DFT results

At the DSH+SOC level, a neutral O vacancy in SrPbTeO6 [P312] (27-atom cell) shows a calculated largest eigenvalue gap in the neighborhood of the Fermi level of 4.075 eV and a calculated energy gap between occupied and unoccupied states of 4.075 eV. According to rev-vdW-DF2, a 2D sheet of lanthanum(II) bromide (LaBr$_2$) [R3m] (2-layer stack) has a DOS within ~0.2 eV of E$_F$ of 1.507 states/eV per atom. At the r2SCAN level, the (010) Ca$_3$Ir$_2$Ge$_4$ surface [C2/m] (4.3 Å thick) shows an average nearest-neighbor distance of 2.569 Å, a film thickness t from the outermost nuclear positions of 3.066 Å and a minimum interatomic distance of 2.344 Å. At the HSE06 level, lead monotelluride (PbTe) [P6$_3$/mmc] shows a calculated minimum direct band gap of 0.524 eV. As measured, PbTe (rocksalt, Fm-3m) has a smallest direct gap of 0.32 eV (300 K, direct). According to HSE06+D3(BJ), Zn$_{\mathrm{Nb}}$ (site 2 of 3) in 4H-niobium(IV) selenide (site fraction 1/12) has a DOS within ~0.4 eV of E$_F$ of 0.575 states/eV per atom. At the HSE06 level, the (001) face of powellite (calcium molybdenum oxide) (5.7 Å thick) shows a calculated minimum direct band gap of 5.115 eV. As measured, bulk CaMoO4 (tetragonal scheelite, I41/a) has a band gap of 3.79 eV (powder, UV-vis diffuse reflectance). According to r2SCAN, the (100) TaNbNi surface [Fddd] (3.8 Å thick) has an average nearest-neighbor distance of 2.499 Å, a film thickness t from the outermost nuclear positions of 2.442 Å and a minimum interatomic distance of 2.416 Å. According to LDA, Ga$_7$NP$_2$As$_4$ [P1] has a calculated energy gap between occupied and unoccupied states of 0.000 eV. According to LDA, C$_{\mathrm{i}}$[0] in Ru$_2$CoAl$_3$ [P4/nmm] (24-atom supercell, elemental reference states) (remark: doubtful: it includes the strain energy of another functional's geometry) has an energy of formation of 1.3 eV. According to HSE06, the (101) Ba$_3$In$_2$O$_4$S$_2$ surface [I4/mmm] (8.4 Å thick) has a calculated minimum direct band gap of 1.618 eV. According to SevenNet-l3i5 (machine-learned potential), Ge$_3$Sn$_3$Si$_2$ [Cm] has a polycrystalline longitudinal elastic wave velocity v$_l$ of 4.224 km/s, a polycrystalline shear wave velocity of 2.095 km/s and an elastic-constant Debye temperature T$_D$ of 234.7 K. At the PBEsol level, the (100) Pd$_4$AgSn surface [C2/m] (12.6 Å thick) shows a specific surface energy of 1.7 J m⁻². At the TASK level, the (010) InGa$_2$AsSb$_2$ surface [Imm2] (12.9 Å thick) shows a conduction band minimum below the vacuum level of 3.6 eV. At the MACE-MPA-0 (machine-learned potential) level, the (100) Ta$_3$Nb$_2$Fe surface [Cmmm] (9.0 Å thick) shows a specific surface energy of 2.1 J m⁻². According to HSE06, Li substituting for Mg in MgZn4S4Se [Imm2] (1 in 5) has a calculated largest eigenvalue gap in the neighborhood of the Fermi level of 3.092 eV and a calculated energy gap between occupied and unoccupied states of 0.000 eV. At the vdW-DF3-opt1 level, a (001) film of Cu3Sn (about 10 Å thick, with In for the outermost Sn) shows a WF of 4.5 eV. According to HSE06, Ti$_{\mathrm{Hf}}$ in Ca$_3$HfPd$_4$ [P4/mmm] (site fraction 1/4) has a DOS within ~0.4 eV of E$_F$ of 0.415 states/eV per atom. At the GAM level, Y$_4$AuGaO [P2$_1$/m] shows a DOS within ~0.4 eV of E$_F$ of 0.530 states/eV per atom. According to HSE06, InGaAl4As6 [No. 6] has a calculated largest eigenvalue gap in the neighborhood of the Fermi level of 1.875 eV and a calculated energy gap between occupied and unoccupied states of 1.875 eV. According to WC, Zn6Cd2SeTe7 [Pmm2] (remark: doubtful: it includes the strain energy of another functional's geometry) has a formation enthalpy of -0.4 eV atom⁻¹. According to PET-OMAD-S (machine-learned potential), Cu$_{\mathrm{P}}$[0] in SrCuP [P-6m2] (24-atom supercell, elemental reference states) has an energy of formation of 3.0 eV. According to HSE06, the (110) surface of ScCu2Al [Fm-3m] (8.7 Å film) (remark: doubtful: it includes the strain energy of another functional's geometry) has a specific surface energy of 1.6 J m⁻². According to PBEsol, Li$_{\mathrm{i}}$[0] in MgCd$_7$Se$_6$Te$_2$ [C2] (32-atom supercell, elemental reference states) (remark: doubtful: it relaxed to a cell whose proportions differ from the given one's by over 8%) has an energy of formation of -0.2 eV. According to r2SCAN, Mg$_{\mathrm{Rh}}$[0] in MgZrRhIn [F-43m] (32-atom supercell, elemental reference states) has an energy of formation of 3.6 eV.